DFT results

formula & symmetry & case & measured & functional & remark & result \\
\hline
FeNi5 & P2/m & - & - & HSE12 & - & computed band gap 0.0 eV \\
ZnSnPAs & R3m, No. 160 & - & ZnSnPAs (alloy, I-42d): thermal conductivity = 2.3 W/(m K) (300 K, flash thermal diffusivity) & PET-OMAD-S (machine-learned potential) & - & lowest optical phonon at the zone centre (negative if imaginary) 49.39 cm⁻¹; mean lattice thermal conductivity at 300 K 16.96 W/(m K); lattice thermal conductivity across the c axis at 300 K 20.88 W/(m K); lattice thermal conductivity along the c axis at 300 K 9.129 W/(m K); mean lattice thermal conductivity at 300 K with a single isotope of each element 17.91 W/(m K) \\
GaAlBAs3 & P3m1 & -3% biaxial strain in the (0001) plane & - & SOGGA11 & - & energy relative to the unstrained cell 19.72 meV/atom; mean in-plane stress, positive in tension -5.244 GPa \\
monoclinic LaScTa2O8 & C2 & -1% biaxial strain in the (100) plane & - & PET-MAD-S 1.6+D3(BJ) (machine-learned potential) & - & energy relative to the unstrained cell 2.279 meV/atom; mean in-plane stress, positive in tension -3.017 GPa \\
CuAgIn$_{4}$ & P4/mmm, No. 123 & - & - & PBEsol & - & lowest optical phonon at the zone centre (negative if imaginary) 69.97 cm⁻¹ \\
Fe$_{5}$Ni & P4/mmm, No. 123 & - & - & r2SCAN+rVV10 & not the ground state & density of states within about 0.2 eV of the Fermi level 0.692 states/eV per atom; spin polarisation near the Fermi level -61.84 %; largest spin moment on one atom 2.824 μB \\
hexagonal TaMoRu3Ag3 & P-6m2 & on the lattice of TaMoRu3Pt3 & - & PBEsol & - & density of states within about 0.2 eV of the Fermi level 0.790 states/eV per atom \\
CaLaInSn & F$\bar{4}$3m, No. 216 & - & - & PBEsol & without LO-TO splitting & highest zone-center phonon frequency 161 cm⁻¹ \\
vanadium pentafluoride & Cc, No. 9 & at 2 gigapascals & - & LDA & without LO-TO splitting & highest zone-center phonon frequency 840 cm⁻¹ \\
iridium diboride & Pmmn, No. 59 & - & - & HSE06 & - & volume 9 Å³ per atom \\
Ca$_{2}$AuP & Fm$\bar{3}$m, No. 225 & - & - & WC & - & hole mass (harmonic mean over directions) 0.090 m_e \\
HfSnSe4 & C2/m & - & - & HSE06+D3(BJ) & - & volume 24 Å³ per atom \\
Sr2RuGaN & P4/mmm & - & - & optB88-vdW & doubtful: it includes the strain energy of another functional's geometry & formation energy -0.5 eV per atom \\
In2Al2N3As & Cmm2 & at 3 GPa & - & PBEsol & - & lowest optical phonon at the zone centre (negative if imaginary) 85.88 cm⁻¹ \\
Ti$_{4}$NiAg & P4/mmm, No. 123 & - & - & HSE06 & - & formation energy -0.2 eV per atom \\
YScIn$_{2}$N$_{4}$ & P2/m, No. 10 & (001)-plane biaxial strain: +2.4% & - & TM & - & volume 13 Å³ per atom \\
AuGeP & R3m, No. 160 & - & - & HSE06 & - & volume 22 Å³ per atom \\
Ta$_{2}$WGe$_{6}$ & C222, No. 21 & - & - & SevenNet-l3i5 (machine-learned potential) & - & shear modulus (Hill average) 53.42 GPa; Young's modulus (Hill average) 143.8 GPa; Poisson's ratio (Hill average) 0.346; longitudinal speed of sound in a polycrystal 4.489 km/s; transverse speed of sound in a polycrystal 2.180 km/s; elastic Debye temperature 288.8 K \\
TaTi$_{3}$S$_{4}$Se$_{4}$ & P3m1, No. 156 & at the lattice parameters of TaMo$_{3}$S$_{4}$Se$_{4}$ & - & HSE06+D3(BJ) & - & density of states within about 0.4 eV of the Fermi level 0.279 states/eV per atom \\
PbZn$_{3}$S$_{2}$Te$_{2}$ & R3m, No. 160 & at the lattice parameters of CdZn$_{3}$S$_{2}$Te$_{2}$ & - & HSE06 & - & computed smallest direct gap 1.576 eV \\
SrCaI$_{4}$ & Cmmm, No. 65 & - & - & r2SCAN+SOC & - & formation energy -2.0 eV per atom \\
SnSi$_{4}$O$_{9}$ & C2, No. 5 & - & - & r2SCAN & doubtful & mean electron effective mass 1.44 electron masses \\
ScAuO$_{2}$ & R$\bar{3}$m, No. 166 & (0001)-plane biaxial strain: +3% & - & AM05 & - & volume 14 Å³ per atom \\
Ti$_{2}$TaAl$_{3}$ & P2/m, No. 10 & - & - & HSE12+SOC & - & volume 16 Å³ per atom \\
NbCoGe & P6$_{3}$mc, No. 186 & - & - & PBEsol & - & density of states within about 0.2 eV of the Fermi level 0.269 states/eV per atom; shear modulus (Hill average) 98.58 GPa; Young's modulus (Hill average) 252.2 GPa; elastic constant C11 350.3 GPa; elastic constant C12 153.7 GPa; elastic constant C13 121.7 GPa \\
Fe2SiGe & P4/mmm & - & - & TPSS & - & density of states within about 0.4 eV of the Fermi level 0.510 states/eV per atom; energy of mixing from FeSi and FeGe in the Pm-3m structure 43.05 meV/atom \\
Bi3O4Br & P4/mmm & - & - & HSE06 & doubtful & hole mass (harmonic mean over directions) 2.203 m_e \\
CsLiCdSe$_{2}$ & I$\bar{4}$m2, No. 119 & - & - & PBEsol & - & elastic Debye temperature 191.1 K \\
chalcopyrite magnesium silicon nitride & - & under uniaxial strain of +3% in the [110] direction & - & PBEsol & - & volume 11 Å³ per atom \\
Ba$_{3}$SSe$_{2}$ & P$\bar{3}$m1, No. 164 & - & - & r2SCAN & - & volume 35 Å³ per atom \\
ScNiRh$_{2}$B$_{2}$ & Cccm, No. 66 & - & - & optB88-vdW & doubtful: the cell and its end members may not have kept one structure & energy of mixing from ScRh3B2 and ScNi3B2 in the P6/mmm structure 3.599 meV/atom \\
WB2 & R-3m & - & WB2 (P6/mmm): volume = 8.03 Å³/atom (diffraction) & r2SCAN+rVV10 & - & volume 10 Å³ per atom \\